DFT results

cubic KF in Fm-3m by PBE+D3(BJ) => volume per atom 19.3 Å3/atom; vs expt.: volume = 19.11 Å³/atom (diffraction)
tetragonal LaAgCrO4 in P4/nmm by PBE+U => volume per atom 13.8 Å3/atom